DFT-HSE06 run on monoclinic HfAsO4F in C2/m, no. 12, Cl_O defect (site 1 of 3), 1 of 16 replaced finished: lattice parameter a = 8.822 Å, length of lattice vector b = 6.621 Å, cell parameter along the c axis = 6.548 Å, mean distance between the dopant and the closest atom = 2.336 Å, change in average atomic volume = 2.534 %
DFT-r2SCAN run on tetragonal Y5PtTe4 in I4/mmm, no. 139 finished: lattice parameter a = 4.273 Å, cell parameter along the c axis = 31.15 Å, D_calc = 6.717 g/cc, mean nearest-neighbor separation = 2.946 Å, minimum atomic pair distance r_min = 2.659 Å
DFT-r2SCAN run on orthorhombic Ag3AsS4 (silver thioarsenate) in Pmn2_1, no. 31, Ga_Ag defect (site 1 of 2), 1 of 12 replaced finished: lattice parameter a = 8.247 Å, length of lattice vector b = 6.838 Å, cell parameter along the c axis = 6.447 Å, mean dopant–neighbour distance over the 4 closest atoms = 2.294 Å, change in average atomic volume = 0.468 %
DFT-PBEsol run on orthorhombic Fe2PtNi5 in Cmmm, no. 65 finished: lattice parameter a = 7.140 Å, length of lattice vector b = 7.142 Å, cell parameter along the c axis = 3.544 Å
DFT-r2SCAN run on monoclinic Na2YBiTe4 in P2/m, no. 10 finished: lattice parameter a = 7.745 Å, length of lattice vector b = 4.451 Å, cell parameter along the c axis = 7.942 Å
DFT-r2SCAN run on cubic TiTaMoRu in F-43m, no. 216 finished: lattice parameter a = 6.289 Å
DFT-r2SCAN run on cubic Mg2AuAg in Fm-3m, no. 225 finished: lattice parameter a = 6.557 Å
DFT-r2SCAN run on monoclinic CuAlSTe in Cc, no. 9, I_Te defect, 1 of 10 replaced finished: lattice parameter a = 8.004 Å, length of lattice vector b = 8.014 Å, cell parameter along the c axis = 6.848 Å, mean dopant–neighbour distance over the 4 closest atoms = 2.858 Å, change in average atomic volume = 0.542 %
DFT-r2SCAN run on trigonal Ba3SrNb2O9 in P-3m1, no. 164, Na_Ba defect (12-fold site), 1 of 9 replaced (remark: doubtful: the cell's symmetry or starting geometry may have kept it from a lower structure) finished: lattice parameter a = 5.977 Å, cell parameter along the c axis = 7.510 Å, mean dopant–neighbour distance over the 12 closest atoms = 3.030 Å, change in average atomic volume = -1.164 %
DFT-r2SCAN run on filled skutterudite YFe4P12, Se_P defect, 8.33% Se doping finished: lattice parameter a = 7.812 Å, mean dopant–neighbour distance over the 4 closest atoms = 2.375 Å, change in average atomic volume = 2.137 %
DFT-PBEsol run on cubic Ba2CoTaO6 in Fm-3m, no. 225, Hf_Ta defect, 1 of 4 replaced finished: lattice parameter a = 7.908 Å, mean dopant–neighbour distance over the 6 closest atoms = 2.063 Å, change in average atomic volume = 0.575 %
DFT-r2SCAN run on Mo12PtGe3 in Pmmm finished: lattice parameter a = 4.943 Å, length of lattice vector b = 4.949 Å, cell parameter along the c axis = 9.908 Å
DFT-r2SCAN run on monoclinic AgFeZr2F11 in C2/m, no. 12, Y_Zr defect, 1 of 4 replaced finished: lattice parameter a = 9.189 Å, length of lattice vector b = 6.912 Å, cell parameter along the c axis = 7.729 Å, mean dopant–neighbour distance over the 7 closest atoms = 2.223 Å, change in average atomic volume = -1.456 %
rVV10 run on monoclinic ZrS3 (zirconium trisulfide) in P2_1/m, no. 11, Zn_S defect (site 2 of 3), 1 of 36 replaced (remark: doubtful: the k-mesh, or the interpolation on it, may be too coarse) finished: lattice parameter a = 5.100 Å, length of lattice vector b = 3.675 Å, cell parameter along the c axis = 9.047 Å, mean distance between the dopant and the closest atom = 2.312 Å, change in average atomic volume = -1.577 %
r²SCAN+D3(BJ) run on ZrTiSeTe3 in Pm finished: lattice parameter a = 6.581 Å, length of lattice vector b = 3.820 Å, cell parameter along the c axis = 6.634 Å
DFT-r2SCAN run on In6AlP5Sb2 in P1 finished: lattice parameter a = 4.255 Å, length of lattice vector b = 7.356 Å, cell parameter along the c axis = 12.77 Å
DFT-r2SCAN run on tetragonal ScRh2Ni in P4/mmm, no. 123, Cu_Ni defect, 1 of 8 replaced finished: lattice parameter a = 3.922 Å, cell parameter along the c axis = 3.657 Å, mean dopant–neighbour distance over the 12 closest atoms = 2.725 Å, change in average atomic volume = 0.295 %
DFT-r2SCAN run on hexagonal Zr5Pb3Te in P6_3/mcm, no. 193, Ti_Zr defect (8-fold site), 1 of 20 replaced finished: lattice parameter a = 8.833 Å, cell parameter along the c axis = 6.170 Å, mean dopant–neighbour distance over the 8 closest atoms = 3.082 Å, change in average atomic volume = -0.585 %
r²SCAN+D3(BJ) run on triclinic TeS in P1, no. 1 finished: lattice parameter a = 4.288 Å, length of lattice vector b = 4.400 Å, cell parameter along the c axis = 10.31 Å
DFT-r2SCAN run on triclinic Au5BiS4 in P-1, no. 2 finished: lattice parameter a = 4.279 Å, length of lattice vector b = 7.660 Å, cell parameter along the c axis = 7.690 Å
DFT-r2SCAN run on tetragonal TiVAl2 in P4/mmm, no. 123 finished: lattice parameter a = 2.731 Å, cell parameter along the c axis = 8.055 Å
DFT-r2SCAN run on triclinic IrGeSe in P-1, no. 2 finished: lattice parameter a = 6.148 Å, length of lattice vector b = 6.157 Å, cell parameter along the c axis = 6.259 Å
DFT-r2SCAN run on cubic Fe2Al3Si in Fd-3m, no. 227, Au_Fe defect, 1 of 8 replaced (remark: doubtful: the cells may be in different spin or electronic states, so their differences needn't come from the stated change) finished: lattice parameter a = 10.82 Å, mean dopant–neighbour distance over the 12 closest atoms = 2.688 Å, change in average atomic volume = 4.388 %
DFT-r2SCAN run on cubic TiPdNiAl in F-43m, no. 216 finished: lattice parameter a = 6.045 Å, D_calc = 7.214 g/cc, mean nearest-neighbor separation = 2.618 Å, minimum atomic pair distance r_min = 2.618 Å
DFT-r2SCAN run on hexagonal ZrRh6Ge4 in P-6m2, no. 187, Sn_Ge defect (6-fold site), 12.5% Sn doping finished: lattice parameter a = 7.201 Å, cell parameter along the c axis = 3.761 Å, mean dopant–neighbour distance over the 6 closest atoms = 2.602 Å, change in average atomic volume = 2.381 %
DFT-r2SCAN run on trigonal Ba3YFe2O9 in P-3m1, no. 164 finished: lattice parameter a = 5.715 Å, cell parameter along the c axis = 7.051 Å
DFT-PBEsol run on orthorhombic SrAgCuGe2 in F222, no. 22 finished: lattice parameter a = 6.095 Å, length of lattice vector b = 6.124 Å, cell parameter along the c axis = 10.43 Å, D_calc = 6.897 g/cc, mean nearest-neighbor separation = 2.681 Å, mean Sr–neighbor distance (16 nearest neighbors) = 3.344 Å
DFT-r2SCAN run on tetragonal Cs2Rb2OBr2 in I4/mmm, no. 139, S_O defect, 1 of 5 replaced finished: lattice parameter a = 5.627 Å, cell parameter along the c axis = 18.18 Å, mean dopant–neighbour distance over the 6 closest atoms = 3.097 Å, change in average atomic volume = 5.253 %
DFT-r2SCAN run on cubic Ra2ZnTeO6 in Fm-3m, no. 225, Ga_Zn defect, 1 of 4 replaced finished: lattice parameter a = 8.283 Å, mean dopant–neighbour distance over the 6 closest atoms = 2.112 Å, change in average atomic volume = 0.226 %
DFT-r2SCAN run on orthorhombic AgCu2PS4 in Pmn2_1, no. 31, Sb_S defect (site 1 of 3), 1 of 16 replaced finished: lattice parameter a = 7.661 Å, length of lattice vector b = 6.377 Å, cell parameter along the c axis = 6.217 Å, mean dopant–neighbour distance over the 4 closest atoms = 2.552 Å, change in average atomic volume = 2.806 %
DFT-PBEsol run on trigonal MgAuP in P3m1, no. 156 finished: lattice parameter a = 4.118 Å, cell parameter along the c axis = 8.078 Å, D_calc = 7.063 g/cc, mean nearest-neighbor separation = 2.470 Å, minimum atomic pair distance r_min = 2.323 Å
DFT-r2SCAN run on h-TiAl2 finished: lattice parameter a = 3.917 Å, length of lattice vector b = 12.09 Å, cell parameter along the c axis = 3.982 Å; vs expt.: a = 3.959, b = 12.094, c = 4.032 Å (diffraction, on the paper's own axes)